compound  space group  case  experiment  functional  remark  result
trigonal CsNaCd2Sb2  P-3m1  ε_[1-100] = -3%, uniaxial  -  DFT-PBEsol  -  volume 31.2 Å³ per atom
Ti3V3Ir2  R32  -  -  MACE-MPA-0 (machine-learned potential)  -  formation energy -0.52 eV per atom
trigonal In3Al3P2As4  P3m1  +1.5% isotropic strain within the (0001) plane  -  DFT-HSE06  -  lattice constant a 4.170 Å; lattice constant c 20.07 Å; density 4.322 g/cm³; mean distance to the nearest neighbour 2.491 Å; shortest distance from In to its first shell of neighbours 2.563 Å; longest distance from In to its first shell of neighbours 2.642 Å
tetragonal rutile VO2  -  -  VO2 (monoclinic M1, P21/c): bulk modulus = 194 GPa (single crystal, 300 K, single-crystal XRD equation of state)  DFT-PBEsol  -  bulk modulus 248 GPa
trigonal Pb3TaTi2O9  P-3m1  same cell size and shape as Ba3TaTi2O9  -  DFT-PBEsol  -  density of states within about 0.4 eV of the Fermi level 0.262 states/eV per atom
triclinic C4H6O2Se2  P-1  -  -  HSE06+D3(BJ)  -  calculated smallest direct gap 2.870 eV
InAl7As7Bi  Cm  -  -  DFT-HSE06  -  density 4.403 g/cm³; mean distance to the nearest neighbour 2.479 Å; lattice constant a 13.56 Å; lattice constant b 4.106 Å; lattice constant c 14.26 Å; β of the conventional cell 100.0 °
cubic Mn8O  Fm-3m  -  -  vdW-DF-cx  doubtful  volume 10.2 Å³ per atom
tetragonal LiInGeSe4  I-4  -  -  MS2  doubtful: it includes the strain energy of another functional's geometry  formation energy -0.65 eV per atom
CdSnSeTe  -  two-dimensional structure, both in-plane lattice constants changed by +2%  -  DFT-PBEsol  -  lowest optical phonon at the zone centre (negative if imaginary) 17.60 cm⁻¹
cubic ZrAgZn2  Fm-3m  -  -  WC  -  lowest optical phonon at the zone centre (negative if imaginary) 126.8 cm⁻¹; reflectance at 589 nm 47.75 %; refractive index at 589 nm 2.972; extinction coefficient at 589 nm 2.641; refractive index at 193 nm 1.529; extinction coefficient at 193 nm 2.497
monoclinic La2CuP2O  C2/m  -  -  MACE-MPA-0 (machine-learned potential)  -  formation energy -1.82 eV per atom